First-principles data

GGA-PBE run on Rh3Pb2S2 (space group R-3m) finished: density of states within about 0.2 eV of the Fermi level = 0.523 states/eV per atom
PET-OMat-S (machine-learned potential) run on SiNb2N3 (space group P-3m1, No. 164) (remark: without LO-TO splitting) finished: top optical phonon = 703 cm⁻¹
SevenNet-l3i5 (machine-learned potential) run on murashkoite (iron monophosphide), +1% biaxial strain in the (010) plane finished: volume = 11.3 Å³ per atom [measured: unstrained FeP (Pnma): volume 11.80 Å³/atom (diffraction)]
GGA-PBE run on ordered W0.6Mo0.4Si2 (space group C2/m, No. 12) (remark: doubtful: it includes the strain energy of another functional's geometry) finished: energy of formation = -0.39 eV per atom
LDA run on W6ZnSiSe6 (space group P-6, No. 174), +1.5% uniaxial strain along [0001] finished: density of states within about 0.4 eV of the Fermi level = 0.320 states/eV per atom
PET-OMat-S (machine-learned potential) run on Na12Au2CuAgO8 (space group Amm2), -3% biaxial strain in the (001) plane finished: volume = 17.5 Å³ per atom
PET-OMAD-S (machine-learned potential) run on AgSbAsI (space group Pmc21) (remark: doubtful: it relaxed to a cell whose proportions differ from the given one's by over 8%) finished: energy of formation = 0.22 eV per atom
r²SCAN run on L12 Ni3Pd finished: spin polarisation near the Fermi level = -82.67 %, largest spin moment on one atom = 0.800 μB
GGA-PBE run on ordered ZnTe0.75Se0.25 (space group P-43m, No. 215) finished: calculated smallest direct gap = 1.135 eV
rigid-ion Morse (force field) run on magnesium metasilicate (space group C2/m, No. 12) finished: volume = 9.5 Å³ per atom [measured: MgSiO3 (Pbca): volume 10.40 Å³/atom (diffraction)]
PET-OMat-S (machine-learned potential) run on Nb2ZrMoO8 (space group Pmm2, No. 25) finished: bulk modulus = 182 GPa
LDA run on BiTaSe4 (space group P2/m, No. 10) finished: energy of formation = -0.50 eV per atom
optB86b-vdW run on CaPdCoP2 (space group I-4m2, No. 119) finished: density of states within about 0.4 eV of the Fermi level = 0.561 states/eV per atom, largest spin moment on one atom = 1.025 μB
MACE-MPA-0 (machine-learned potential) run on nickel diarsenide (space group Fm-3m, No. 225) finished: longitudinal speed of sound in a polycrystal = 4.678 km/s, transverse speed of sound in a polycrystal = 1.753 km/s, elastic Debye temperature = 229.8 K
LAK run on Cr3ReSi4 (space group R3, No. 146) finished: density of states within about 0.2 eV of the Fermi level = 0.477 states/eV per atom, spin polarisation near the Fermi level = 32.76 %
GGA-PBEsol run on Cd6Sn2Se7Te (space group Pm, No. 6) finished: calculated band gap = 0.00 eV
GGA-PBE run on LaIn3B4O12 (space group R32, No. 155) finished: energy of formation = -2.30 eV per atom
revTPSS run on Au3Ge (space group Fm-3m, No. 225) finished: density of states within about 0.2 eV of the Fermi level = 0.190 states/eV per atom, mean Fermi velocity = 11.53 10⁵ m/s
r²SCAN run on HfSi3C4 (space group P3m1, No. 156), at 15 GPa finished: change in volume = -6.441 %
GGA-PBEsol run on CoNiAl2 (space group P2/m, No. 10), +1.5% biaxial strain in the (010) plane, other dimensions held finished: mean distance to the nearest neighbour = 2.507 Å, shortest distance from Al to its first shell of neighbours = 2.507 Å, longest distance from Al to its first shell of neighbours = 2.721 Å
PET-OMAD-S (machine-learned potential) run on YSc4N5 (space group R-3m, No. 166) finished: bulk modulus = 194 GPa
GGA-PBEsol run on ordered CdSe0.75Te0.25 (space group R-3m, No. 166) finished: energy of formation = -0.41 eV per atom
PET-OMat-S (machine-learned potential) run on HfGeSi2O8 (space group Pmmm, No. 47) (remark: without LO-TO splitting) finished: top optical phonon = 916 cm⁻¹
PBE+D3(BJ) run on aluminum arsenide, -0.75% biaxial strain in the (001) plane finished: calculated smallest direct gap = 2.046 eV [measured: unstrained AlAs (F-43m): smallest direct gap 3.13 eV (Γ point)]